{"formula": "Na₂CoSiO₄ (sodium cobalt silicate)", "sg": "Pc", "xc": "r²SCAN+U", "volume [Å³/atom]": 12.6}
{"formula": "LiBe₂(BO₃)F₂", "sg": "C2", "xc": "DFT-HSE06", "calculated least direct gap [eV]": 8.65}
{"formula": "TlLu₅Se₈", "sg": "C2/m", "xc": "DFT-HSE06", "calculated band gap [eV]": 2.35}
{"formula": "LiFe₃O₄", "sg": "C2/m", "xc": "r²SCAN+U", "magnetic moment [μB/atom]": 0.00}
{"formula": "Li₂ZnSiO₄ (lithium zinc silicate)", "sg": "Cmc2₁", "xc": "DFT-HSE06", "calculated band gap [eV]": 5.82}
{"formula": "ThPtGe", "sg": "P6₃mc", "xc": "PBEsol, Reuss's bound at 300 K", "Reuss bulk modulus at 300 K by PBEsol [GPa]": 128.1}
{"formula": "Gd₂Ir₃BeSi₄", "sg": "P4̄m2", "xc": "DFT-r2SCAN", "bulk modulus [GPa]": 165}
{"formula": "CuHf2N3", "sg": "Cmcm", "xc": "DFT-HSE06", "formation energy [eV/atom]": -1.17}
{"formula": "NaV3O6(SO4)2", "sg": "R32", "xc": "DD-r²SCANH", "calculated band gap [eV]": 4.45}
{"formula": "CuCl (copper(I) chloride)", "sg": "P3̄", "xc": "DFT-r2SCAN", "magnetic moment [μB/atom]": 0.00}
{"formula": "NaZn4Bi3", "sg": "R-3m", "xc": "DFT-r2SCAN", "shear modulus [GPa]": 10, "Young's modulus [GPa]": 27}
{"formula": "ScH3", "sg": "Fm-3m", "xc": "DFT-r2SCAN", "formation energy [eV/atom]": -0.49}
{"formula": "RbFeF₄ (rubidium tetrafluoroferrate(III))", "sg": "Pbcn", "xc": "r²SCAN+U", "volume [Å³/atom]": 15.4, "experimental value": "RbFeF4 (Pbcm): volume = 15.10 Å³/atom (diffraction)"}
{"formula": "PdBrCl", "sg": "P1̄", "xc": "DFT-HSE06", "calculated band gap [eV]": 1.99}
{"formula": "Na₅LiO₂Te", "sg": "P4/mmm", "xc": "DFT-PBE", "volume [Å³/atom]": 22.4}
{"formula": "Be(BF₄)₂ (beryllium tetrafluoroborate)", "sg": "P4/ncc", "xc": "DFT-r2SCAN", "density [g/cm³]": 2.21, "energy above competing phases [meV/atom]": 33, "cohesive energy [eV/atom]": 5.21}